When Hf3N4 [Fd-3m] is calculated with DFT-PBE, the Poisson's ratio (Voigt–Reuss–Hill average) is 0.312, the polycrystalline longitudinal elastic wave velocity v$_l$ is 5.763 km s⁻¹, the polycrystalline transverse sound velocity is 3.012 km s⁻¹ and the Debye temperature from elastic wave velocities is 422.4 K. When cubic caesium bismuthide (Cs$_3$Bi) [Fm$\bar{3}$m] (at 2 GPa) is calculated with PBE+D3(BJ), the Poisson's ratio (Voigt–Reuss–Hill average) is 0.327. We ran DFT (r2SCAN) on rock-salt ScSb [Fm-3m] and found that its Poisson's ratio (Voigt–Reuss–Hill average) is 0.254, its polycrystalline longitudinal elastic wave velocity v$_l$ is 4.821 km s⁻¹, its polycrystalline transverse sound velocity is 2.770 km s⁻¹ and its Debye temperature from elastic wave velocities is 311.0 K. When cubic Ag-Sn compound AgSn$_2$ [Fm$\bar{3}$m] is calculated with DFT-PBEsol, the Poisson's ratio (Voigt–Reuss–Hill average) is 0.472. We ran DFT (LDA) on Ca6BiSbN2 [Fm-3m] and found that its Poisson's ratio (Voigt–Reuss–Hill average) is 0.160, its polycrystalline longitudinal elastic wave velocity v$_l$ is 5.462 km s⁻¹, its polycrystalline transverse sound velocity is 3.475 km s⁻¹ and its Debye temperature from elastic wave velocities is 406.6 K. We ran DFT (r2SCAN) on sulvanite-type Cu3NbS4 [P-43m] and found that its Poisson's ratio (Voigt–Reuss–Hill average) is 0.243, its polycrystalline longitudinal elastic wave velocity v$_l$ is 4.324 km s⁻¹, its polycrystalline transverse sound velocity is 2.519 km s⁻¹ and its Debye temperature from elastic wave velocities is 303.3 K. When cubic vanadium mononitride (VN) [Fm$\bar{3}$m] is calculated with DFT-PBEsol, the Poisson's ratio (Voigt–Reuss–Hill average) is 0.284, the polycrystalline longitudinal elastic wave velocity v$_l$ is 9.519 km s⁻¹, the polycrystalline transverse sound velocity is 5.231 km s⁻¹ and the Debye temperature from elastic wave velocities is 852.5 K. Experiment gives it a Debye temperature of 527 K (NaCl type, 298 K, diffraction, X-ray Debye-Waller factors). Experiment gives VN (Fm-3m) a Poisson's ratio of 0.256 (film, VRH average of measured elastic constants). We ran DFT-PBEsol on cubic V$_4$CN$_3$ [Pm$\bar{3}$m] and found that its Poisson's ratio (Voigt–Reuss–Hill average) is 0.251, its polycrystalline longitudinal elastic wave velocity v$_l$ is 9.877 km s⁻¹, its polycrystalline transverse sound velocity is 5.692 km s⁻¹ and its Debye temperature from elastic wave velocities is 921.0 K.